TM run on Cu2PtAl3 [Cmmm] finished: DOS within ~0.2 eV of EF = 0.262 states/eV per atom
r2SCAN+D3(BJ)-ATM+SOC run on KZnSH [R-3m, #166] finished: formation enthalpy = -0.84 eV/atom
LDA run on Tl3Ga3S3Te2Se [P31m, #157] (remark: without LO-TO splitting) finished: highest optical phonon frequency at Γ = 258 cm^-1
PBEsol run on ZnIn4P4Se [R3m, #160] finished: formation enthalpy = -0.29 eV/atom
r2SCAN run on RbHgBiBrCl5 [P1, #1] finished: orientationally averaged electronic relative permittivity εr,∞ = 3.081, direction-averaged n(0) = 1.755
r2SCAN run on OsGe [P2_13, #198], keeping the OsSi lattice finished: average nearest-neighbor distance = 2.414 Å, average nearest-neighbor distance at the 4-coordinate Ge site = 2.440 Å
r2SCAN run on Ag2SiTe3 [C2/c, #15] finished: computed lowest direct bandgap = 0.167 eV
PET-OMAD-S (machine-learned potential) run on Mg2Si [Fm-3m], -1.5% biaxial strain in the (110) plane (remark: without LO-TO splitting) finished: highest optical phonon frequency at Γ = 302 cm^-1 [experiment: unstrained Mg2Si (Fm-3m): highest zone-centre phonon 266.9 cm⁻¹ (300 K, infrared-active TO mode)]
SevenNet-l3i5 (machine-learned potential) run on HfMoGe [Pnma, #62], +0.5% [010] uniaxial strain finished: strain energy per atom = 0.088 meV atom⁻¹, uniaxial stress (tension positive) = 0.322 GPa
PBEsol run on SrCaMgAs2 [Cmc2_1, #36] finished: formation enthalpy = -1.10 eV/atom
EAM (force field) run on Ti2AgCuAl2 [P-6m2, #187] (remark: doubtful: it relaxed to a cell whose proportions differ from the given one's by over 8%) finished: K0 = 87 GPa
r2SCAN run on CaTl2Te4 [Cccm, #66] finished: cell volume per atom = 35.4 Å³ per atom